Simulation summary

## tetragonal Pb4S5Zn in I-4m2
SevenNet-0 (machine-learned potential) results
remark: without LO-TO splitting
top zone-centre optical mode: 235 1/cm

## IrSi in P4/nmm
DFT-HSE06 results
formation energy: -0.6 eV atom⁻¹
experiment: IrSi (Pnma): formation enthalpy -127.6 kJ/mol (powder, high-temperature mixing calorimetry)

## Be5STe4 in R3m
GFN1-xTB (tight binding) results
V/N: 20 Å³/atom

## rhombohedral Ba2BiO6Sc in R-3, -2% biaxial strain in the (0001) plane
mBEEF results
V/N: 15 Å³/atom

## Zr3GeO8 in I-42m, -1% biaxial strain in the (110) plane
DFT-PBEsol results
remark: without LO-TO splitting
top zone-centre optical mode: 744 1/cm

## monoclinic Ge2S4Se4SiSn in C2/m
rVV10 results
V/N: 23 Å³/atom

## L12 MnPd3 in Pm-3m
r2SCAN+SOC results
DOS within ~0.2 eV of E_F: 0.783 states/eV per atom
maximum local spin moment: 4.143 Bohr magnetons
largest absolute orbital contribution to an atom's magnetic moment: 0.016 Bohr magnetons
experiment: MnPd3 (tetragonal, I4/mmm): ordered moment 4.1 μB (for Mn, 77 K)

## tetragonal S3Sn in P4/mmm
DFT-r2SCAN results
D_calc: 4.338 g/cm^3
mean NN distance: 2.729 Å
unit cell dimension a: 3.882 Å
length of lattice vector c: 5.458 Å
mean distance between the sulfur site and the 6 closest atoms: 2.740 Å

## tetragonal AuPtTi2 in P4/mmm
MACE-MPA-0 (machine-learned potential) results
VRH shear modulus G: 45.82 GPa
E_VRH: 125.9 GPa
C11: 197.6 GPa
C12: 130.8 GPa
C13: 152.2 GPa
C33: 248.5 GPa

## Mg3Zn2S3Se2 in R3m, -2.25% uniaxial strain along [1-100], other dimensions held
DFT-PBEsol results
total energy per atom referenced to zero strain: 3.489 meV atom⁻¹
uniaxial stress (tension positive): -2.222 GPa

## tetragonal MgN2Ta in P4/mmm
PET-OMat-S (machine-learned potential) results
V/N: 10 Å³/atom

## cubic Ba4Pt in Pm-3m
DFT-HSE06 results
formation energy: -0.4 eV atom⁻¹